{"formula": "CaYH4", "sg": "P4/mmm", "xc": "r²SCAN", "ρ(300 K) [uOhm cm]": 28.4}
{"formula": "trigonal Cs2F6Sn", "sg": "P-3m1", "xc": "HSE", "atomic volume [Å³/atom]": 20.2}
{"formula": "hexagonal Pd3Pt3Ti2", "sg": "P6_3/mmc", "xc": "r²SCAN", "E_form [eV atom⁻¹]": -0.81}
{"formula": "tetragonal Cl2SeZn2", "sg": "I-4m2", "xc": "r²SCAN+rVV10", "magnetic moment per atom [μB per atom]": 0.00}
{"formula": "rhombohedral NaSbTe2", "sg": "R-3m", "xc": "r²SCAN+rVV10", "calculated E_gap [eV]": 0.98, "expt.": "NaSbTe2 (alloy, Fm-3m): band gap = 0.47 eV"}
{"formula": "cubic F6MgRb2Sn", "sg": "Fm-3m", "xc": "r²SCAN+rVV10", "E_form [eV atom⁻¹]": -3.09}
{"formula": "trigonal B2HfPTa", "sg": "P3m1", "xc": "r²SCAN", "atomic volume [Å³/atom]": 12.2}
{"formula": "cubic AuCu3I4", "sg": "P-43m", "xc": "HSE", "calculated lowest direct bandgap [eV]": 2.01}
{"formula": "trigonal AlNiSi2", "sg": "P3m1", "xc": "a learned potential, Reuss's bound at 300 K, on a structure that the potential relaxed and DFT didn't", "MLFF Reuss bound on the bulk modulus at T = 300 K [GPa]": 121.9}
{"formula": "rhombohedral AsF6Tl", "sg": "R-3", "case": "gap: HSE06, wavelength: 589, thickness: 500", "xc": "r²SCAN with independent particles and HSE06's gap, at 589 nm", "real part of the refractive index at 589 nm (provided the direct gap exceeds the photon energy)": 1.59, "double refraction at 589 nm (if that is longer than the direct-gap wavelength)": 0.010}
{"formula": "cubic Be2NiRh", "sg": "Fm-3m", "xc": "GGA-PBEsol", "ρ(300 K) [uOhm cm]": 3.8}
{"formula": "layered LiCoO2", "sg": "R-3m", "xc": "r²SCAN+U", "remark": "without LO-TO splitting", "top zone-centre optical mode [cm-1]": 616, "expt.": "highest zone-centre phonon = 594 cm⁻¹ (powder, Raman mapping)"}
{"formula": "cubic HOSc", "sg": "F-43m", "xc": "r²SCAN+rVV10", "E_form [eV atom⁻¹]": -2.43}
{"formula": "Bi2IBr", "sg": "C2/m", "xc": "r²SCAN+rVV10", "largest principal effective mass of holes [mₑ]": 0.76, "vertical energy spacing from the valence band edge to the next band below [eV]": 0.47, "closest approach in energy of the next band to the lowest conduction band in the vicinity of the CBM [eV]": 0.16, "minimum energy spacing between the highest and second-highest valence bands near the band edge [eV]": 0.36, "mean effective mass m* of the heavier charge carrier [mₑ]": 0.43}
{"formula": "MgZnSi", "sg": "F-43m", "xc": "HSE", "magnetic moment per atom [μB per atom]": 0.00}
{"formula": "CaPdBr6", "sg": "R-3", "xc": "r²SCAN+rVV10", "electric field gradient V_zz at the Br site [10²¹ V/m²]": 55.19, "bromine quadrupole asymmetry parameter": 0.25, "⁷⁹Br NQR frequency [MHz]": 208.09, "quadrupole coupling constant (QCC) of bromine-79 [MHz]": 411.99}